Calculated properties

formula & space group & case & observed & functional & remark & calculated band-gap energy [eV] \\
\hline
LaZnGe$_{3}$ & #119 & - & - & HSE06 & - & 0.00 \\
Sr$_{2}$PbO$_{4}$ & #64 & - & Sr2PbO4 (orthorhombic Pbam): band gap = 1.75 eV (powder, 300 K, UV-Vis diffuse reflectance) & r2SCAN & - & 1.90 \\
Mn2PtGe & P4/mmm & -2.4% uniaxial strain along [100] & - & HSE12 & - & 0.00 \\
LuGa$_{2}$N$_{3}$ & #44 & fixed LuAl$_{2}$N$_{3}$ cell & - & DD-PBE0 & - & 3.22 \\
LaNiSb & #216 & fixed LuNiSb cell & - & r2SCAN & - & 0.71 \\
Au2SnSb & R-3m & - & - & r2SCAN+rVV10 & - & 0.00 \\
GaB$_{4}$P$_{4}$Sb & #82 & - & - & HSE06 & - & 1.69 \\
Au$_{2}$AlGaS$_{4}$ & #82 & - & - & RS-DDH+SOC & - & 1.27 \\
ZnWO$_{4}$ & #13 & uniaxial [001] strain of -2.4% & - & r2SCAN+D3(BJ) & - & 3.26 \\
ordered Sn$_{0.5}$Ge$_{0.5}$ & #186 & uniaxial [0001] strain of -1% & - & SCAN & - & 0.00 \\
NiIn2 & I4/mcm & - & - & sX-LDA & - & 0.00 \\
Si$_{3}$C & #44 & -4.5% equibiaxial strain in (001), other strain components zero & - & r2SCAN & - & 0.00 \\
TiNbWAl & #99 & 2.5 GPa & - & LDA & - & 0.00 \\
Sc$_{5}$TiIn$_{2}$N$_{2}$ & #139 & - & - & r2SCAN & - & 0.00 \\
MgZn3O4 & P-43m & -1.5% uniaxial strain along [001] & MgZn3O4 (alloy, P63mc): band gap = 3.83 eV (film, optical absorption) & WC & - & 1.34 \\
Al3P2As & I-4m2 & +1.5% biaxial strain in the (001) plane & - & Hartree-Fock & - & 7.63 \\
Ba4MgTe5 & I4/mmm & - & - & HSE06 & - & 1.91 \\
TaNbAsBi & #7 & - & - & optB88-vdW & - & 0.00 \\
W$_{2}$Mo$_{4}$CoRu$_{3}$ & #38 & - & - & HSE06 & - & 0.00 \\
Na2TaBiO6 & R3 & +1.6% biaxial strain in the (0001) plane & - & HSE06 & - & 2.55 \\
kotulskite (PdTe) & #194 & - & band gap = 0 eV (NiAs type, a metal, no gap) & PBEsol+DMFT & - & 0.00 \\
Ba2AgCuS4 & P4/mmm & - & - & r2SCAN-L & - & 0.00 \\
AlBr2I & P-1 & at 6 GPa & - & LDA+SOC & - & 2.17 \\
InS & #58 & biaxially strained by -1.6% in the (001) plane & unstrained InS (orthorhombic, Pnnm): band gap = 2.11 eV (single crystal, 10 K, optical absorption) & PBEsol & doubtful: it relaxed to a cell whose proportions differ from the given one's by over 8% & 0.82 \\
Ba$_{2}$LaTaO$_{6}$ & #12 & 2.5 GPa & - & HLE17 & - & 3.61 \\
Mg5CdTe6 & P31m & - & - & HSE06 & - & 2.95 \\
beta-Si$_{3}$N$_{4}$ & - & +2% [0001] uniaxial strain, lateral dimensions fixed & unstrained Si3N4 (amorphous): band gap = 5.0 eV (298 K) & DD-r2SCANH & - & 6.52 \\
AlP & #136 & biaxially strained by -1.5% in the (100) plane & unstrained AlP (zincblende, F-43m): band gap = 2.45 eV (298 K, indirect) & HSE06 & - & 2.50 \\
CaSnSe$_{2}$ & #12 & - & - & MS-PBEl & - & 0.00 \\
LaAu$_{2}$Zn$_{2}$ & #139 & uniaxial [001] strain of +0.5% & - & HISS+SOC & - & 0.00 \\
Mg$_{2}$SnS$_{3}$O & #8 & [001], [010] shear strain component = +1.8% & - & PBEsol & - & 0.31 \\
Nb5V & Cmmm & - & - & HSE06 & - & 0.00 \\